| compound | space group | theory | remark | average volume per atom [Å³ per atom] | observed |
|---|---|---|---|---|---|
| Sr₄Sb₄Bi₃P | #107 | r²SCAN | - | 34.7 | - |
| GaAl₂Sc₃N₆ | #12 | GGA-PBE | - | 10.2 | - |
| β-cristobalite SiO2 | I-42d | PET-OMat-S (machine-learned potential) | - | 15.6 | SiO2 (P3221): volume 12.56 Å³/atom (diffraction) |
| Ta3NbC4 | Pm-3m | PET-OMat-S (machine-learned potential) | - | 11.3 | - |
| Ta2VC3 | C2/c | SevenNet-0 (machine-learned potential) | - | 10.6 | - |
| Ag₂Mo₃ | #12 | GGA-PBEsol | - | 15.7 | - |
| C | #227 | PBE+D2 | - | 5.7 | volume 5.67 Å³/atom (diffraction) |
| columbite TiO₂ | - | LDA | - | 9.9 | TiO2 (P42/mnm): volume 10.39 Å³/atom (300 K, diffraction) |
| ZnMgO₂ | #26 | PBE+D3(BJ) | - | 12.1 | - |
| Sn₂Si₂SO₇ | #8 | LDA | - | 12.3 | - |
| SnSiC₂ | #186 | MACE-MPA-0+D3(BJ) (machine-learned potential) | - | 13.2 | - |
| TiHfO₄ | #12 | GGA-PBEsol | - | 12.5 | - |
| Ti₂CN | #65 | r²SCAN | - | 9.8 | - |
| Zr₂Hf₂S₅Se₃ | #8 | PET-OMAD-S+D3(BJ) (machine-learned potential) | - | 21.3 | - |
| Os₈Sc₃Lu | #156 | GGA-PBE | - | 16.8 | - |
| α-PbO2-type GeO₂ | - | MACE-MPA-0 (machine-learned potential) | - | 9.6 | GeO2 (P42/mnm): volume 9.26 Å³/atom (diffraction) |
| R-Nb₂O₅ | #12 | PET-OMat-S (machine-learned potential) | - | 14.7 | volume 14.64 Å³/atom (diffraction) |
| AlTi | #12 | EAM (force field) | doubtful: it relaxed to a cell whose proportions differ from the given one's by over 8% | 16.9 | - |
| Sc4Y2AlGaN8 | Fmmm | GGA-PBEsol | - | 11.5 | - |
| zinc-blende AlP | - | MACE-MPA-0+D3(BJ) (machine-learned potential) | - | 20.1 | - |
| ZnMg₄O₅ | #71 | GGA-PBE | - | 9.7 | - |
| CSi₂ | #164 | PET-OMat-S (machine-learned potential) | - | 12.9 | - |
| 2H-WSSe | P63mc | r2SCAN+rVV10 | - | 19.4 | - |
| cubic PbF₂ | - | GGA-PBEsol | - | 17.1 | volume 18.02 Å³/atom (diffraction) |